Computed values

According to PBEsol, BiRe3Zr4Ba (space group P4/nmm) has a calculated band gap of 0.00 eV.

According to r2SCAN+rVV10, anorpiment (diarsenic trisulfide) has a volume of 24.7 Å³ per atom. When As2S3 (P-1) is measured, the volume is 24.42 Å³/atom (diffraction).

At the a fit to the RPA's screening (on r2SCAN's bands) level, Sc2HgF6 (space group Fd-3m) shows an inverse range of the screening of 1.28 Å⁻¹.

According to r2SCAN+rVV10, ordered In0.5Al0.5N (space group P1) has a volume of 12.7 Å³ per atom.

According to r²SCAN, Ca14YRuO4(O2)14 (space group I-4m2) has a density of 3.55 g/cm³, an energy above competing phases of 162 meV/atom and a cohesive energy of 4.75 eV/atom.

At the HSE06 level, CaEr2S4 (calcium erbium sulfide) (space group Pnma) (remark: 4f levels left out) shows a calculated band gap of 2.42 eV.

According to the RPA on the rivals' mixture (on r2SCAN's orbitals), PbCdBr4 (space group I41/a) has an energy above the rivals' mixture by the RPA of 37 meV per atom.

At the HSE06 level, ordered AlSb0.2As0.8 (space group I-4) shows a calculated least direct gap of 2.36 eV.

At the r²SCAN level, TiP-type HfAs shows a density of 10.65 g/cm³, an energy above competing phases of -192 meV/atom, a cohesive energy of 5.77 eV/atom and a states at Fermi level of 0.29 per eV per atom.

At the HSE06 level, MoWCu2O8 (space group P-1) shows a calculated least direct gap of 3.48 eV.

At the rev-vdW-DF2 level, Al2MgTe4 (space group P63mc) shows a net magnetic moment of 0.00 μB per atom.

At the LDA level, BeZn23S23 (space group P1) shows a volume of 18.5 Å³ per atom.

According to derived from HSE06, and from the study of a defect (r2SCAN, against HSE06's band edges), the point defect Ca_Dy in Dy15H4O15F11 (space group Cm) (remark: 4f levels left out) has a distance of the dopant's acceptor level from the nearer band edge of 2.44 eV.

At the r²SCAN level, Mg4Ba4SbAs3F4 (space group P4mm) shows a formation energy of -2.29 eV per atom.

At the r²SCAN level, the neutral point defect V_Fe in tau4-Al3FeSi2 (space group Pbcn) shows a change of the net moment by a vacancy of 0.00 μB.

At the r2SCAN+rVV10 level, MgCa2Te3 (space group C2/m) shows a shear modulus of 28 GPa and a Young's modulus of 69 GPa.

At the r2SCAN+U level, GaCrMo2O8 (space group Immm) shows a net magnetic moment of 0.42 μB per atom.

At the r2SCAN+rVV10 level, Al2In3LiAs4Te2 (space group P-4m2) (remark: with spin-orbit coupling) shows an energy above competing phases of 31 meV/atom.

At the r2SCAN+U level, Ni15O16 (space group I4/mmm) shows a largest atomic moment of 1.66 μB, a magnetisation of 0.00 T and a lead of parallel spins over the best other order of -81 meV per magnetic atom.

According to r2SCAN+rVV10, the Bi3LiO8 (010) surface (space group Immm) has a surface energy of 0.65 J/m².

According to r²SCAN, BaLuHO2 (space group Imma) has a bulk modulus of 95 GPa.

At the PBEsol level, Mn4Ir7Ge6 (space group Im-3m) shows a formation energy of -0.17 eV per atom.

According to r²SCAN, Ni2GeSb (space group P-6m2) has a bulk modulus of 139 GPa.

At the r2SCAN+rVV10 level, Mg5CsH11 (space group P21) shows a formation energy of -0.26 eV per atom.

At the HSE06 level, Cr2Rb6Se7 (space group C2) shows a calculated least direct gap of 1.28 eV and a calculated band gap with spin-orbit coupling of 1.22 eV.

At the r2SCAN+U level, W2Bi4TeO15 (space group C2/c) shows a mass that the first step gives off as O2 of 0.5 %.

According to r2SCAN+U, W4Nb4GaCs3O24 (space group P1) has a density of 5.72 g/cm³.

According to r²SCAN, Pd8CuAg5Hg2 (space group C2/m) has a density of 12.00 g/cm³, an energy above competing phases of 44 meV/atom, a cohesive energy of 3.34 eV/atom and a states at Fermi level of 0.45 per eV per atom.

According to r²SCAN, the Al3MoSc2 (20-25) surface (space group R-3m) has a work function of 3.64 eV.

According to vdW-DF-cx, IrSrBa (space group P21/m) has a formation energy of -0.14 eV per atom.

At the r²SCAN level, the (110) surface of Ga3AlP4 (space group I-42m) shows a surface energy of 0.95 J/m².

At the r²SCAN level, VTi3LaN5 (space group Pmmn) (nonmagnetic calculation) shows a formation energy of -1.66 eV per atom.